Calculated properties

CGeNbTi<sub>2</sub> (Cmcm) / GGA-PBEsol / V/N 14 Å³/atom
ordered Hf<sub>2</sub>BeGe<sub>0.5</sub>Si<sub>0.5</sub>Te (Imm2) / r2SCAN+rVV10 / V/N 19 Å³/atom
CdGaInP<sub>4</sub>Sn (I-4) / HSE06+D3 / V/N 23 Å³/atom
N<sub>3</sub>Re<sub>4</sub>Ti (P-6m2) / revTPSS / V/N 11 Å³/atom
MgTe<sub>2</sub> (Pnnm) / HSEsol / V/N 29 Å³/atom [measured: MgTe2 (Pa-3): volume = 28.89 Å³/atom (diffraction)]
Cu<sub>3</sub>LuPdSn (R3m) / r²SCAN / V/N 16 Å³/atom
AlCo<sub>2</sub>Si<sub>2</sub> (P3m1) / r²SCAN / V/N 12 Å³/atom
CdO<sub>11</sub>V<sub>4</sub> (Cmcm) / r²SCAN / V/N 14 Å³/atom